Relaxed structures from a DFT study of interstitial Au in Pb2ZrTiO6 (R3m)

They can include metastable forms and reference structures, such as a clean host or a free molecule. Learned potentials proposed many of the starting structures, and made any amorphous part.

A periodic cell (36 O, 12 Pb, 6 Ti and 6 Zr atoms), relaxed in HSE06 with forces of up to 0.12 eV/Å left:
60
Lattice="5.7339 -6.621 -4.7477 -2.867 8.2762 -4.7477 5.7339 6.621 4.7477" pbc="T T T"
O 4.252 2.435 -7.647
Ti 2.826 1.661 -6.241
O 4.311 5.779 -5.35
O 5.745 -1.671 -5.336
O 4.307 0.816 -5.341
O 2.903 3.292 -5.336
O 1.419 5.794 -5.298
O 7.148 5.784 -5.303
Pb 5.73 3.315 -4.762
Zr 5.692 -0.008 -3.881
Zr 2.86 4.963 -3.891
Zr 8.596 4.966 -3.894
O 4.197 -0.922 -2.882
O 7.211 -0.897 -2.893
O 5.774 1.733 -2.886
O 1.408 4.026 -2.885
O 7.143 4.022 -2.888
O 4.421 4.098 -2.904
O 2.972 6.702 -2.888
O 8.703 6.701 -2.891
O 1.536 9.011 -2.882
O 4.252 9.047 -2.9
O 7.266 9.013 -2.886
Pb 5.935 -3.283 -2.463
Pb 2.706 1.709 -2.459
Pb 8.443 1.707 -2.456
Pb -0.142 6.652 -2.446
Pb 5.594 6.654 -2.449
Ti 2.929 -1.644 -1.498
Ti 8.657 -1.648 -1.495
Ti -0.043 3.318 -1.496
Ti 5.7 3.315 -1.497
Ti 2.827 8.279 -1.498
O 2.838 -0.018 -0.583
O 8.559 -0.019 -0.581
O 1.408 2.454 -0.591
O 4.298 2.499 -0.583
O 7.142 2.458 -0.586
O 10.034 2.49 -0.582
O 5.753 4.949 -0.586
O 4.31 7.433 -0.595
O 7.202 7.449 -0.557
O 1.467 7.452 -0.554
O 2.902 9.914 -0.593
O 4.313 12.398 -0.597
Pb 0.075 0.019 -0.015
Pb 5.821 0.007 -0.025
Pb 2.812 4.97 -0.014
Pb 8.53 4.984 -0.014
Pb 5.728 9.947 -0.018
Zr 2.922 1.641 0.856
Zr 8.65 1.652 0.861
Zr 5.689 6.624 0.869
O 2.78 3.391 1.848
O 4.419 10.72 1.846
O 8.502 3.392 1.857
O 4.193 5.709 1.867
O 7.218 5.744 1.853
O 5.766 8.362 1.856
Pb 5.918 3.334 2.288

A periodic cell (36 O, 12 Pb, 6 Ti and 6 Zr atoms), relaxed in DD-RSH-CAM:
60
Lattice="5.7339 -6.621 -4.7477 -2.867 8.2762 -4.7477 5.7339 6.621 4.7477" pbc="T T T"
O 4.259 2.433 -7.66
Ti 2.826 1.679 -6.247
O 5.73 -1.653 -5.356
O 4.302 5.811 -5.357
O 4.301 0.844 -5.348
O 2.889 3.309 -5.346
O 1.42 5.824 -5.32
O 7.141 5.821 -5.304
Pb 5.729 3.323 -4.738
Pb 2.961 8.272 -4.747
Zr 5.687 0.012 -3.878
Zr 2.851 4.973 -3.882
Zr 8.594 4.978 -3.894
O 4.19 -0.905 -2.894
O 7.196 -0.895 -2.914
O 5.75 1.758 -2.897
O 1.382 4.051 -2.894
O 4.408 4.11 -2.912
O 7.122 4.054 -2.905
O 2.953 6.725 -2.9
O 8.7 6.715 -2.899
O 1.53 9.025 -2.89
O 7.276 9.03 -2.897
O 4.246 9.074 -2.921
Pb 5.907 -3.25 -2.421
Pb 2.719 1.702 -2.425
Pb 8.499 1.717 -2.419
Pb 5.62 6.645 -2.415
Pb -0.143 6.693 -2.428
Ti 2.922 -1.632 -1.503
Ti 8.659 -1.641 -1.498
Ti -0.035 3.345 -1.504
Ti 5.701 3.317 -1.501
Ti 2.824 8.282 -1.506
O 2.83 0.005 -0.604
O 8.553 0.006 -0.61
O 1.407 2.485 -0.6
O 4.297 2.516 -0.588
O 7.145 2.493 -0.599
O 10.028 2.504 -0.6
O 5.741 4.971 -0.615
O 1.456 7.473 -0.573
O 4.301 7.459 -0.607
O 7.192 7.466 -0.585
O 2.9 9.934 -0.617
O 4.316 12.418 -0.609
Pb 0.082 0.026 0
Pb 2.8 4.987 0.004
Pb 8.531 4.986 -0.001
Pb 5.719 9.937 0.002
Zr 2.921 1.667 0.865
Zr 8.658 1.66 0.861
Zr 5.686 6.626 0.867
O 7.217 5.754 1.833
O 5.76 8.369 1.843
O 4.403 10.713 1.836
O 2.789 3.409 1.854
O 8.508 3.404 1.85
O 4.176 5.736 1.851
Pb 5.936 3.306 2.313

A periodic cell (1 Au, 36 O, 12 Pb, 6 Ti and 6 Zr atoms, charge +5), relaxed in HSE06 with forces of up to 0.11 eV/Å left:
61
Lattice="5.7339 -6.621 -4.7477 -2.867 8.2762 -4.7477 5.7339 6.621 4.7477" pbc="T T T"
O 4.167 2.368 -7.58
Ti 3.025 1.754 -6.215
O 4.148 6.003 -5.383
O 5.852 -1.61 -5.307
O 2.894 3.352 -5.264
O 4.225 0.818 -5.237
O 1.32 5.757 -5.247
O 6.888 5.886 -4.953
Pb 5.889 3.217 -4.919
Pb 8.406 8.044 -4.898
Pb 0.298 3.65 -4.596
Zr 5.684 -0.028 -3.88
Zr 2.997 5.082 -3.895
O 1.637 -0.729 -2.919
O 7.351 -0.737 -2.917
O 7.245 3.978 -2.913
O -1.184 4.194 -2.879
O 4.637 4.433 -2.89
O 2.68 6.807 -2.877
O 4.256 9.069 -2.854
O 1.535 9.206 -2.906
O 0.112 1.769 -2.798
O 5.694 1.776 -2.821
O 1.509 4.164 -2.828
O 8.364 6.596 -2.81
O 7.133 9.084 -2.811
O 4.36 -0.938 -2.732
Pb 6.275 5.881 -2.745
Pb 8.578 1.416 -2.626
Pb 5.526 -3.244 -2.487
Pb 2.693 1.57 -2.509
Pb 0.048 6.483 -2.472
Au 5.671 8.284 -1.723
Ti 2.79 -1.653 -1.58
Ti 2.681 8.271 -1.623
Ti 8.496 -1.64 -1.544
Ti 5.698 3.162 -1.521
Ti -0.004 3.268 -1.455
O 5.989 5.087 -0.686
O 2.75 10.019 -0.684
O 2.93 0.063 -0.583
O 8.641 0.102 -0.645
O 4.246 7.525 -0.558
O 1.369 7.611 -0.552
O 4.22 12.577 -0.563
O 7.094 2.544 -0.49
O 1.478 2.599 -0.508
O 4.315 2.644 -0.5
O 10.083 2.585 -0.502
O 7.124 7.608 -0.546
Pb 5.497 -0.083 -0.261
Pb 2.748 4.823 -0.142
Pb 8.534 4.974 -0.135
Zr 8.557 1.764 0.666
Zr 3.055 11.45 0.723
Zr 2.735 1.626 0.854
Zr 5.714 6.608 0.894
O 8.597 3.456 1.872
Pb 5.539 3.155 2.042
O 2.924 3.427 1.951
O 4.339 5.751 2.008

A periodic cell (1 Au, 36 O, 12 Pb, 6 Ti and 6 Zr atoms, charge +2, net moment 1 μB), relaxed in HSE06 with forces of up to 0.17 eV/Å left:
61
Lattice="5.7339 -6.621 -4.7477 -2.867 8.2762 -4.7477 5.7339 6.621 4.7477" pbc="T T T"
O 4.22 2.445 -7.613
Ti 2.946 1.647 -6.228
O 2.795 3.319 -5.355
O 5.737 -1.698 -5.269
O 4.29 0.84 -5.284
O 1.41 5.808 -5.339
O 4.301 5.765 -5.28
O 7.101 5.803 -5.231
Pb 2.854 -1.549 -4.779
Pb 5.831 3.439 -4.781
Zr 2.779 4.912 -3.994
Zr 5.685 0.053 -3.852
Zr 8.69 4.935 -3.859
Pb 6.315 6.936 -2.998
O 4.154 -0.797 -2.858
O 4.286 3.969 -2.88
O 1.33 4.068 -2.879
O 7.066 4.137 -2.875
O 2.757 6.685 -2.872
O 8.61 6.717 -2.859
O 7.23 9.076 -2.88
O 7.174 -0.885 -2.806
O 5.78 1.761 -2.832
O 1.484 8.99 -2.812
O 4.187 9.082 -2.85
Pb 5.65 -3.345 -2.486
Pb 8.711 1.483 -2.48
Pb 2.879 1.72 -2.405
Pb 0.139 6.663 -2.421
Au 4.243 5.763 -1.642
Ti 8.582 -1.678 -1.487
Ti 2.856 -1.633 -1.496
Ti 5.816 3.187 -1.497
Ti -0.081 3.296 -1.538
Ti 2.808 8.413 -1.478
O 4.346 2.395 -0.558
O 10.062 2.412 -0.57
O 7.211 7.467 -0.56
O 4.29 12.398 -0.58
O 2.764 -0.021 -0.527
O 8.501 -0.049 -0.494
O 1.425 2.481 -0.525
O 7.169 2.458 -0.543
O 5.764 4.858 -0.453
O 1.418 7.461 -0.55
O 2.783 9.955 -0.529
O 4.24 7.582 -0.435
Pb 5.857 0.007 -0.053
Pb 0.197 0.153 -0.138
Pb 5.803 9.8 -0.084
Pb 2.394 4.718 0.098
Zr 2.927 1.618 0.899
Zr 8.578 1.723 0.875
Zr 5.725 6.606 0.857
O 2.866 3.372 1.938
O 8.641 3.436 1.874
O 7.181 5.679 1.894
O 5.75 8.341 1.896
O 4.376 10.648 1.925
O 4.218 5.797 1.973
Pb 5.758 3.521 2.272

A periodic cell (1 Au, 36 O, 12 Pb, 6 Ti and 6 Zr atoms, charge +5), relaxed in DD-RSH-CAM with forces of up to 0.13 eV/Å left:
61
Lattice="5.7339 -6.621 -4.7477 -2.867 8.2762 -4.7477 5.7339 6.621 4.7477" pbc="T T T"
O 4.163 2.396 -7.558
Ti 3.023 1.749 -6.216
O 4.166 5.972 -5.384
O 5.851 -1.616 -5.307
O 2.868 3.348 -5.269
O 1.33 5.756 -5.275
O 4.242 0.844 -5.244
O 6.909 5.927 -4.978
Pb 5.9 3.173 -4.898
Pb 8.381 8.01 -4.9
Pb 0.338 3.655 -4.586
Zr 5.663 -0.038 -3.874
Zr 3.023 5.088 -3.878
O 1.619 -0.725 -2.905
O 7.335 -0.748 -2.915
O 7.251 4.011 -2.928
O -1.168 4.181 -2.882
O 4.65 4.432 -2.876
O 2.7 6.817 -2.889
O 1.538 9.204 -2.911
O 0.152 1.779 -2.808
O 5.748 1.784 -2.839
O 1.514 4.189 -2.838
O 8.373 6.609 -2.831
O 4.258 9.087 -2.847
O 7.127 9.091 -2.818
O 4.329 -0.91 -2.737
Pb 6.294 5.892 -2.74
Pb 8.515 1.401 -2.615
Pb 2.657 1.565 -2.491
Pb 5.519 -3.27 -2.45
Pb 0.058 6.471 -2.442
Au 5.674 8.291 -1.726
Ti 2.784 -1.65 -1.584
Ti 2.692 8.271 -1.629
Ti 8.492 -1.641 -1.535
Ti 5.696 3.173 -1.52
Ti -0.015 3.263 -1.449
O 5.991 5.081 -0.681
O 2.742 10.013 -0.681
O 2.926 0.051 -0.57
O 8.618 0.099 -0.649
O 4.251 7.534 -0.568
O 1.378 7.601 -0.573
O 7.125 7.597 -0.566
O 4.233 12.557 -0.567
O 1.488 2.598 -0.518
O 4.345 2.618 -0.508
O 7.124 2.563 -0.522
O 10.089 2.576 -0.507
Pb 5.449 -0.072 -0.241
Pb 2.732 4.817 -0.109
Pb 8.502 4.95 -0.108
Zr 8.553 1.764 0.66
Zr 3.079 11.435 0.725
Zr 2.718 1.622 0.862
Zr 5.701 6.617 0.897
O 2.936 3.436 1.931
O 8.593 3.47 1.851
O 4.316 5.779 1.993
Pb 5.509 3.139 2.06

A periodic cell (1 Au, 36 O, 12 Pb, 6 Ti and 6 Zr atoms, charge +2, net moment 1 μB), relaxed in DD-RSH-CAM:
61
Lattice="5.7339 -6.621 -4.7477 -2.867 8.2762 -4.7477 5.7339 6.621 4.7477" pbc="T T T"
O 4.228 2.421 -7.621
Ti 2.949 1.651 -6.224
O 2.808 3.317 -5.368
O 5.762 -1.698 -5.284
O 4.284 0.825 -5.289
O 1.397 5.789 -5.348
O 4.278 5.782 -5.301
O 7.081 5.785 -5.234
Pb 2.854 -1.542 -4.759
Pb 5.844 3.444 -4.753
Zr 2.774 4.907 -3.999
Zr 8.696 4.926 -3.85
Zr 5.687 0.067 -3.842
Pb 6.319 6.952 -2.981
O 4.167 -0.822 -2.862
O 1.341 4.039 -2.894
O 4.293 3.994 -2.889
O 7.08 4.113 -2.874
O 2.741 6.675 -2.883
O 8.592 6.715 -2.861
O 4.198 9.06 -2.858
O 7.231 9.07 -2.897
O 7.187 -0.879 -2.826
O 5.756 1.762 -2.829
O 1.5 9.009 -2.812
Pb 5.656 -3.322 -2.455
Pb 8.713 1.483 -2.457
Pb 2.89 1.734 -2.383
Pb 0.142 6.666 -2.398
Au 4.24 5.759 -1.647
Ti 8.579 -1.682 -1.485
Ti 2.855 -1.633 -1.493
Ti 5.812 3.19 -1.49
Ti -0.077 3.299 -1.54
Ti 2.811 8.415 -1.477
O 4.335 2.41 -0.565
O 10.052 2.428 -0.58
O 1.41 7.479 -0.563
O 7.204 7.484 -0.573
O 4.271 12.428 -0.586
O 8.509 -0.053 -0.51
O 2.777 -0.018 -0.539
O 7.156 2.436 -0.549
O 1.417 2.474 -0.538
O 5.78 4.85 -0.459
O 2.806 9.953 -0.532
O 4.23 7.564 -0.449
Pb 0.212 0.156 -0.119
Pb 5.806 9.785 -0.064
Pb 5.872 -0.001 -0.025
Pb 2.39 4.71 0.097
Zr 2.936 1.617 0.91
Zr 8.574 1.736 0.879
Zr 5.715 6.6 0.865
O 2.838 3.376 1.927
O 8.612 3.439 1.872
O 7.197 5.698 1.885
O 5.721 8.343 1.886
O 4.393 10.668 1.922
O 4.23 5.774 1.975
Pb 5.752 3.534 2.305

A periodic cell (1 Au, 36 O, 12 Pb, 6 Ti and 6 Zr atoms, charge +2, atomic moments summing to 0.9 μB), relaxed in r2SCAN with forces of up to 0.20 eV/Å left:
61
Lattice="5.7339 -6.621 -4.7477 -2.867 8.2762 -4.7477 5.7339 6.621 4.7477" pbc="T T T"
O 4.172 2.496 -7.583
Ti 2.797 1.635 -6.302
O 5.583 -1.675 -5.268
O 4.307 0.849 -5.256
O 4.31 5.739 -5.296
O 1.443 5.825 -5.281
O 2.821 3.259 -5.233
O 7.127 6 -5.138
Pb 3.032 -1.497 -4.925
Pb -0.02 3.418 -4.822
Pb 5.235 3.064 -4.686
Zr 5.782 -0.033 -3.862
Zr 2.817 5.014 -3.865
Zr 8.6 4.965 -3.882
O 0.131 1.787 -2.869
O 1.404 8.883 -2.864
O 4.167 9.167 -2.86
O 7.181 -0.993 -2.813
O 4.193 -0.821 -2.835
O 5.799 1.727 -2.801
O 4.285 4.045 -2.772
O 1.259 4.234 -2.831
O 2.996 6.724 -2.836
O 8.729 6.693 -2.827
O 7.203 8.925 -2.818
O 7.063 4.195 -2.747
Pb 5.874 -3.272 -2.46
Pb 2.77 1.598 -2.515
Pb 8.609 1.829 -2.511
Pb 5.806 6.478 -2.519
Pb 0.003 6.668 -2.449
Au 1.397 10.743 -1.625
Ti 2.934 -1.664 -1.503
Ti 8.546 -1.53 -1.496
Ti -0.006 3.324 -1.504
Ti 5.719 3.294 -1.515
Ti 2.94 8.166 -1.529
O 2.729 -0.001 -0.575
O 10.061 2.391 -0.575
O 1.451 2.551 -0.567
O 7.22 7.315 -0.564
O 8.425 0.03 -0.529
O 4.344 2.408 -0.493
O 7.144 2.539 -0.474
O 5.591 4.923 -0.467
O 1.509 7.313 -0.548
O 4.333 7.478 -0.539
O 4.349 12.381 -0.542
O 2.864 9.818 -0.423
Pb 5.82 0.138 -0.082
Pb 2.975 4.975 -0.097
Zr 2.795 1.606 0.758
Zr 8.694 1.62 0.87
Zr 5.71 6.684 0.871
Pb 6.286 3.566 1.699
O 2.821 3.396 1.891
O 8.638 3.409 1.888
O 7.221 5.746 1.896
O 4.162 5.835 1.933
O 4.3 10.603 1.913
Pb 5.809 6.504 4.611

A periodic cell (1 Au, 36 O, 12 Pb, 6 Ti and 6 Zr atoms, atomic moments summing to 0.8 μB), relaxed in r2SCAN with forces of up to 0.14 eV/Å left:
61
Lattice="5.7339 -6.621 -4.7477 -2.867 8.2762 -4.7477 5.7339 6.621 4.7477" pbc="T T T"
O 4.236 2.388 -7.651
Ti 2.853 1.676 -6.256
O 2.967 3.387 -5.363
O 5.742 -1.667 -5.307
O 4.34 0.887 -5.303
O 1.38 5.83 -5.186
O 4.242 5.935 -5.232
O 7.086 5.852 -5.143
Pb 5.837 3.26 -4.991
Pb 0.124 3.251 -4.789
Zr 5.685 -0.04 -3.881
Zr 8.618 4.935 -3.865
Zr 2.932 4.966 -3.942
O 7.232 -0.882 -2.873
O 5.853 1.743 -2.926
O 7.122 4.03 -2.897
O 1.44 4.064 -2.823
O 4.415 4.103 -2.804
O 8.639 6.666 -2.75
O 1.474 8.977 -2.813
O 7.243 9.01 -2.827
O 4.204 9.136 -2.827
O 4.233 -0.8 -2.71
O 2.952 6.649 -2.727
O 8.395 -3.369 -2.552
Pb 8.611 1.438 -2.561
Pb 5.754 6.624 -2.558
Pb -0.212 6.686 -2.563
Pb 5.985 -3.307 -2.529
Pb 2.822 1.589 -2.498
Pb 3.315 11.384 -2.34
Ti 5.837 3.23 -1.697
Ti 8.654 -1.665 -1.495
Ti 2.959 -1.633 -1.482
Ti -0.054 3.239 -1.532
Ti 2.879 8.251 -1.534
O 4.353 2.024 -0.743
Pb 2.389 5.159 -0.708
O 6.145 5.196 -0.748
O 2.658 -0.04 -0.507
O 8.415 0.039 -0.51
O 10.063 2.437 -0.541
O 1.444 2.525 -0.532
O 7.18 2.571 -0.516
O 1.481 7.431 -0.517
O 4.315 7.484 -0.518
O 2.824 9.915 -0.522
O 4.283 12.452 -0.483
O 7.202 7.651 -0.444
Pb 5.858 0.014 -0.15
Pb 0.129 -0.093 -0.138
Pb 8.452 4.913 -0.122
Au 4.53 3.993 0.464
Zr 8.691 1.632 0.838
Zr 2.923 1.652 0.85
Zr 5.713 6.599 0.856
O 8.549 3.398 1.939
O 7.256 5.753 1.858
O 5.749 8.385 1.892
O 4.432 10.742 1.914
O 4.229 5.972 2.172
